Simulation summary

tetragonal TaRh2Al [P4/mmm] was studied in HISS, where its density of states N(E) averaged over approximately E_F ± 0.2 eV equals 0.365 states/eV per atom and its Fermi velocity averaged over the Fermi surface equals 7.873 10⁵ m/s.
tetragonal LaNbGe [P4/nmm] was studied in PET-OMat-S (machine-learned potential), where its elastic stiffness c44 equals 18.83 GPa and its isotropic Poisson ratio (VRH) equals 0.356.
cubic SrAu4Sb [F-43m] was studied in GGA-PBEsol, where its bulk resistivity at room temperature equals 80.9 uOhm cm.
tetragonal AgCd2AlTe4 [I-42m] (+1.5% biaxial strain parallel to (001)) was studied in PET-OMAD-S (machine-learned potential), where its cell volume per atom equals 32.4 Å³ per atom.
Within rVV10, hexagonal AlS [P63/mmc] is found to have a cell volume per atom of 22.2 Å³ per atom.
tetragonal InAl4P5 [I-4] was studied in TPSS (remark: doubtful: it includes the strain energy of another functional's geometry), where its E_form equals -0.56 eV/atom.
CdZnTe2 [Pmm2] was studied in GGA-PBEsol, where its lowest optical phonon frequency at Γ (imaginary shown as negative) equals 27.77 cm^-1.
Within DFT-LDA, Li2TlAsO4 [I-42m] is found to have a directionally averaged hole effective mass (harmonic mean) of 1.111 mₑ.
Within DFT-LDA, rhombohedral MgSc2HfO6 [R-3] is found to have an E_form of -3.64 eV/atom.
Within GGA-PBEsol, tetragonal MnFeAl2 [P4/mmm] is found to have a cell volume per atom of 12.0 Å³ per atom.
Within HSE06 hybrid DFT, LiNbO3-type ZnGeO3 [R3c] (+2% uniaxial strain along [11-20], other dimensions held) is found to have a calculated electronic band gap of 3.43 eV.
YAlO3 [R-3] was studied in GGA-PBEsol, where its elastic stiffness c13 equals 104.5 GPa, its elastic stiffness c33 equals 276.2 GPa, its elastic stiffness c44 equals 77.61 GPa, its isotropic Poisson ratio (VRH) equals 0.327, its v_L (polycrystal) equals 7.471 km/s and its transverse sound velocity v_t of the polycrystalline aggregate equals 3.786 km/s. As measured, YAlO3 (Pnma) has a longitudinal speed of sound of 8.13 km/s (at room temperature, from the elastic moduli and density). As measured, YAlO3 (perovskite structure, Pnma) has a transverse speed of sound of 4.57 km/s (polycrystal).
CsCl-type YZn (at 0.5 GPa) was studied in GGA-PBEsol, where its elastic stiffness c44 equals 47.66 GPa, its isotropic Poisson ratio (VRH) equals 0.281, its v_L (polycrystal) equals 4.391 km/s, its transverse sound velocity v_t of the polycrystalline aggregate equals 2.425 km/s and its Debye temperature from elastic wave velocities equals 288.7 K. Experimentally, YZn (Pm-3m) has a Debye temperature of 307 K (from the elastic constants, on a single crystal). Experimentally, YZn (Pm-3m) at ambient pressure has a C44 of 47.3 GPa (single crystal, single-crystal measurement).
Within HSE06+D3(BJ), monoclinic AsBi5 [Cm] is found to have a cell volume per atom of 31.0 Å³ per atom.
tetragonal HfAg2 [P4/nmm] (at 5 GPa) was studied in r2SCAN meta-GGA, where its lowest optical phonon frequency at Γ (imaginary shown as negative) equals 69.33 cm^-1.
monoclinic In2Ga2AsSbP2 [Pm] (at 0.5 GPa) was studied in PET-OMAD-S (machine-learned potential), where its cell volume per atom equals 25.1 Å³ per atom.